First-principles data

cubic perovskite CsCdF3 (space group Pm-3m); GGA-PBE; density ρ: 5.290 g cm⁻³; mean nearest-neighbour (NN) spacing: 2.470 Å; a: 4.561 Å; ⟨d⟩ from the Cd site to its 6 NNs: 2.281 Å [observed: density = 5.639 g/cm³ (perovskite (cubic), 298 K, X-ray), a = 4.465 Å (295 K, X-ray diffraction)]
hafnium zirconium molybdenum nitride Hf2ZrMoN4 (space group P-6m2), P-6m2 order with 14% unlike pairs; GGA-PBEsol; density ρ: 10.94 g cm⁻³; mean nearest-neighbour (NN) spacing: 2.238 Å; a: 3.040 Å; lattice constant c: 22.76 Å
indium gold antimonide InAu2Sb3 (space group P3m1); r²SCAN; density ρ: 8.095 g cm⁻³; mean nearest-neighbour (NN) spacing: 2.722 Å; a: 4.538 Å; lattice constant c: 20.11 Å; ⟨d⟩ from the Au site to its 4 NNs: 2.733 Å
SbBN2 (space group P3m1); GGA-PBEsol; density ρ: 6.266 g cm⁻³; mean nearest-neighbour (NN) spacing: 1.735 Å; a: 2.886 Å; lattice constant c: 5.899 Å; ⟨d⟩ from the Sb site to its 4 NNs: 2.260 Å
S (sulfur) (space group Pm-3m); GGA-PBE; density ρ: 3.107 g cm⁻³; mean nearest-neighbour (NN) spacing: 2.578 Å; a: 2.578 Å; ⟨d⟩ from the S site to its 6 NNs: 2.578 Å [observed: S (orthorhombic F, Fddd): density = 2.08 g/cm³ (298 K)]
GaB3SbAs3 (space group Ima2), Cm order with 42% unlike pairs; GGA-PBEsol; density ρ: 5.489 g cm⁻³; mean nearest-neighbour (NN) spacing: 2.163 Å; a: 7.221 Å; cell length b: 7.267 Å; lattice constant c: 10.35 Å
Li2Pd3SeO8 (space group R-3m); GGA-PBE; density ρ: 5.408 g cm⁻³; mean nearest-neighbour (NN) spacing: 1.924 Å; a: 6.042 Å; lattice constant c: 15.74 Å; ⟨d⟩ from the Se site to its 6 NNs: 1.843 Å
BaPbTi2O6 (space group Fm-3m); GGA-PBE; density ρ: 6.991 g cm⁻³; mean nearest-neighbour (NN) spacing: 2.162 Å; a: 7.987 Å; ⟨d⟩ from the Ba site to its 12 NNs: 2.824 Å
VW3Ge4Si4 (space group Imm2); GGA-PBE; density ρ: 9.697 g cm⁻³; mean nearest-neighbour (NN) spacing: 2.625 Å; a: 4.619 Å; cell length b: 9.240 Å; lattice constant c: 8.068 Å; ⟨d⟩ from the W site to its 10 NNs: 2.679 Å
KNbCl6 (potassium hexachloroniobate(V)) (space group F-43m), +1.6% biaxial strain in the (001) plane; PBE+D3(BJ); density ρ: 2.404 g cm⁻³; mean nearest-neighbour (NN) spacing: 2.503 Å; shortest center-to-vertex distance in the K coordination polyhedron: 3.459 Å; d_max from K to its first coordination shell: 3.525 Å
Fe3Ir3AsP2 (space group Pm); GGA-PBE; density ρ: 12.21 g cm⁻³; mean nearest-neighbour (NN) spacing: 2.293 Å; a: 6.050 Å; cell length b: 3.685 Å; lattice constant c: 6.092 Å; angle β between the conventional lattice vectors a and c: 118.0 degrees
β-scandium; GGA-PBE; density ρ: 3.012 g cm⁻³; mean nearest-neighbour (NN) spacing: 3.181 Å; a: 3.673 Å; ⟨d⟩ from the Sc site to its 8 NNs: 3.181 Å [observed: a = 3.752 Å (β, bcc, 1623 K); Sc (hcp, P63/mmc): density = 2.992 g/cm³ (293 K, X-ray)]
Ag-Al compound Ag3Al (space group I4/mmm); GGA-PBEsol; density ρ: 8.978 g cm⁻³; mean nearest-neighbour (NN) spacing: 2.812 Å; a: 3.976 Å; lattice constant c: 8.202 Å; ⟨d⟩ from the Ag site to its 12 NNs: 2.841 Å [observed: Ag3Al (Mn type (cP20), P4332): density = 8.7 g/cm³]
cubic cesium cadmium chloride (space group Pm-3m), +2% biaxial strain in the (001) plane; GGA-PBEsol; density ρ: 4.022 g cm⁻³; mean nearest-neighbour (NN) spacing: 2.831 Å; shortest center-to-vertex distance in the Cl coordination polyhedron: 2.572 Å; d_max from Cl to its first coordination shell: 2.656 Å; relative change in the (001) interplanar spacing: -1.251 % [observed: unstrained CsCdCl3 (P63/mmc): density = 3.96 g/cm³ (single crystal, measured density)]
Na2Al2SiAs (space group P4mm); GGA-PBE; density ρ: 2.578 g cm⁻³; mean nearest-neighbour (NN) spacing: 2.752 Å; a: 4.266 Å; lattice constant c: 7.184 Å; ⟨d⟩ from the As site to its 4 NNs: 2.653 Å
TaMoSe3Te (space group P3m1); PBE+D3(BJ); density ρ: 8.246 g cm⁻³; mean nearest-neighbour (NN) spacing: 2.595 Å; a: 3.397 Å; lattice constant c: 12.92 Å; ⟨d⟩ from the Ta site to its 6 NNs: 2.672 Å